Simulation summary

RbIn2ClBr2 in I4/mmm, on the lattice of KIn2ClBr2 by r²SCAN → mean electronic relative permittivity 4.640, long-wavelength refractive index (mean over directions) 2.154
Co8RhPt in P4/m by WC → calculated band gap 0.0 eV
potassium aluminum gallium telluride (K2AlGaTe4) in I-42m by r2SCAN+D3(BJ)-ATM → formation energy -0.9 eV/atom
indium gallium arsenide (In4GaAs5) in Imm2, uniaxial [100] strain of -1% by HSE → calculated band gap 0.5 eV; vs experiment: In0.8Ga0.2As (alloy, zinc blende, F-43m): band gap = 0.51 eV (film, 300 K, photoluminescence)
GaAl3AsSb3 in P3m1 by r²SCAN → lowest optical phonon at the zone centre (negative if imaginary) 44.54 cm⁻¹
intermetallic Fe2Co in Cmmm by HISS → volume 12 Å³/atom
3R-niobium disulfide in R3m, -0.5% isotropic strain within the (0001) plane by rVV10 (remark: without LO-TO splitting) → highest zone-center phonon frequency 371 cm-1; vs experiment: unstrained NbS2 (3-layer polytype, R3m): highest zone-centre phonon = 450 cm⁻¹ (Raman spectroscopy)
CsKRb2Li4Te4 in I4mm by PET-OMAD-S (machine-learned potential) → formation energy -1.1 eV/atom